Computed values

Ge3N4 (P31c) was studied in PET-OMat-S (machine-learned potential), where its volume equals 12.8 Å³ per atom.
Within DFT (PBEsol), Hf2WSiO8 (I-4m2) is found to have a volume of 11.6 Å³ per atom.
Na₂TiO₃ (C2/c) (uniaxial ε_[001] = +1%, ε⊥ = 0) was studied in DFT (PBEsol), where its average electron effective mass equals 2.67 m₀.
Within MACE-MPA-0 (machine-learned potential), RbKNb₂O₆ (Amm2) is found to have a formation enthalpy of -2.56 eV/atom.
Within PBE+D3(BJ), TiPt₂SeTe₅ (P3m1) is found to have a magnetic moment of 0.05 Bohr magnetons per atom.
LiSbO2 (P4mm) (+1.6% uniaxial strain along [110], other dimensions held) was studied in rev-vdW-DF2, where its computed minimum vertical band gap equals 1.755 eV.
ordered Mg₀.₅Cd₀.₅Te (P3m1) ((0001)-plane biaxial strain: +1.5%, cell clamped out of plane) was studied in DFT (PBEsol), where its computed energy gap equals 1.20 eV.
Ca₂ZrVS₆ (P3̄m1) was studied in SevenNet-l3i5 (machine-learned potential) (remark: without LO-TO splitting), where its maximum zone-center phonon frequency (no LO-TO splitting) equals 390 1/cm.
Within r2SCAN meta-GGA, an ultrathin sheet of Nb₃Se₂S₄ is found to have a work function φ of 5.99 eV.
Within r2SCAN meta-GGA, TaV2MoCN3 (P3m1) (-1.2% biaxial strain in the (0001) plane) is found to have an electronic density of states at the Fermi level N(EF) of 0.259 states/eV per atom, an E(ε) − E(0) of 6.310 meV atom⁻¹ and a half-trace of the in-plane stress tensor (compression negative) of -8.809 GPa.
rutile TiO₂ (P4₂/mnm) (uniaxial ε_[001] = +1.5%, ε⊥ = 0) was studied in HSE06 hybrid DFT, where its computed minimum vertical band gap equals 3.364 eV. Experimentally, unstrained TiO2 (rutile, P42/mnm) has a smallest direct gap of 3.2 eV.
CaF₂ (Fm3̄m) (+1% [001] uniaxial strain) was studied in DFT (PBE), where its volume equals 14.1 Å³ per atom. As measured, unstrained CaF2 (Fm-3m) has a volume of 13.50 Å³/atom (100 K, diffraction).